Simulation summary

| formula | method | theoretical direct gap Eg^dir [eV] | lab value |
|---|---|---|---|
| 2H-FeAgO2 | HSE | 2.58 | FeAgO2 (3-layer polytype, R-3m): optical gap 1.82 eV (powder, diffuse reflectance) |